When Ti3Pd2(110) (P4/mmm) (slab thickness = 6.0 Å) is calculated with r2SCAN+rVV10, the vacuum work function is 4.03 eV. When Ca substituting for La in La3HfSb5 (P63/mcm) (1 in 12) is calculated with DFT (r2SCAN), the ΔE_sub is 1.07 eV. We ran DFT-PBEsol on the point defect N_i (q = 0) in NbIrCo4 (F-43m) (24 atoms/cell) and found that its density of states within about 0.4 eV of the Fermi energy is 1.327 states/eV per atom, its spin polarization around the Fermi energy is -37.46 %, its total magnetic moment per cell is 17.74 μB and its largest single-site spin moment (m_max) is 1.317 μB. We ran optB88-vdW on SrPtZn(11-20) (P-6m2) (slab thickness = 8.6 Å) (remark: doubtful: it includes the strain energy of another functional's geometry) and found that its surface energy is 0.97 J/m2. When NaLi3H4Se4 (P2) is calculated with DFT (r2SCAN), the harmonic mean of the directional hole effective masses is 0.976 mₑ, the polycrystalline shear modulus in the Voigt-Reuss-Hill approximation is 5.79 GPa, the VRH Young's modulus is 15.57 GPa, the Γ-point frequency of the computational cell's topmost phonon branch is 2380 cm⁻¹, the Poisson's ratio (Hill) is 0.344 and the vL (polycrystal) is 3.095 km/s. When 4Hc-TaSe2 (P63mc) is calculated with rVV10, the a-axis length is 3.497 Å and the c-axis lattice parameter is 25.80 Å. Experimentally, it has a = 3.434 Å (4Hc). When Ca3Pd2 (P4/mbm) is calculated with DFT-PBEsol, the calculated E_gap is 0.00 eV. When Mn2Pt5Zn(100) (Pbam) (slab thickness = 13.6 Å) is calculated with DFT (r2SCAN), the density of states within about 0.2 eV of the Fermi energy is 0.522 states/eV per atom, the spin polarization around the Fermi energy is 0.79 % and the largest single-site spin moment (m_max) is 4.341 μB. When diiron boride (Fe2B) (I4/mcm) is calculated with DFT (r2SCAN), the density of states within about 0.4 eV of the Fermi energy is 0.481 states/eV per atom, the spin polarization around the Fermi energy is -32.91 % and the largest single-site spin moment (m_max) is 2.375 μB. When it is measured, the ordered moment is 1.9 μB (tetragonal CuAl2-type, for Fe). We ran vdW-DF3-opt1 on Zr2Ti2C3(010) (C2/m) (slab thickness = 8.1 Å) and found that its density of states within about 0.2 eV of the Fermi energy is 0.699 states/eV per atom. We ran DFT-PBEsol on the (110) surface of TaSe4 (P4/mcc) (16.7 Å film) and found that its density of states within about 0.2 eV of the Fermi energy is 0.290 states/eV per atom. We ran HISS on Mn3FeCoPd2Ni (C2/m) and found that its calculated E_gap is 0.00 eV. We ran MACE-MPA-0 (machine-learned potential) on Hf4Mn2FeCo5 (C2/m) and found that its transverse elastic wave velocity in the polycrystal is 2.382 km/s and its θD from the mean sound velocity is 330.3 K. When a neutral Al interstitial in AgGaAl5 (P4/mmm) (28-atom cell) is calculated with DFT (r2SCAN), the largest displacement magnitude among host-lattice atoms is 2.639 Å. When a (11-20) slab of rubidium hexafluororuthenate(V) (RbRuF6) (R-3m) (slab thickness = 11.7 Å) is calculated with hybrid DFT (HSE06), the calculated E_gap is 3.52 eV. When the (010) surface of Al2O3 (C2/c) (11.5 Å film) is calculated with hybrid DFT (HSE06), the surface energy is 1.71 J/m2. When Al2O3 (phase not stated) is measured, the mean surface energy is 0.905 J/m² (polycrystal). When Heusler TiCo2Al(110) (slab thickness = 6.1 Å) is calculated with EAM (force field), the surface energy is 1.51 J/m2. We ran vdW-DF-cx on the point defect Vac_In (q = 0) (12-fold site) in Sr2IrAuIn4 (Amm2) (32 atoms/cell) and found that its density of states within about 0.4 eV of the Fermi energy is 0.510 states/eV per atom. We ran r2SCAN50 on N substituting for O (3-fold site) in GdNbO4 (C2/c) (1 in 16) and found that its calculated energy gap between occupied and unoccupied states is 5.776 eV and its largest single-site spin moment (m_max) is 6.978 μB. We ran N12 on the point defect Bi_Cd in Mg2CdZnS4 (I-42m) (substitution level 1/4) (remark: doubtful) and found that its total magnetic moment per cell is 0.183 μB and its largest single-site spin moment (m_max) is 0.052 μB. When Y2MnGa3 (P63/mmc) is calculated with DFT-PBEsol, the C13 is 46.07 GPa, the C33 is 179.5 GPa, the C44 is 55.41 GPa, the largest single-site spin moment (m_max) is 2.815 μB and the Poisson's ratio (Hill) is 0.219. We ran DFT-PBEsol on Au3AgCu2(101) (P4/mmm) (slab thickness = 10.9 Å) and found that its vacuum work function is 4.80 eV. When the (110) surface of HfIrCuAl (F-43m) (11.0 Å film) is calculated with hybrid DFT (HSE06), the calculated E_gap is 0.00 eV. We ran PBEsol+DMFT on TiNb2C(10-10) (P63/mmc) (slab thickness = 8.0 Å) and found that its calculated E_gap is 0.00 eV.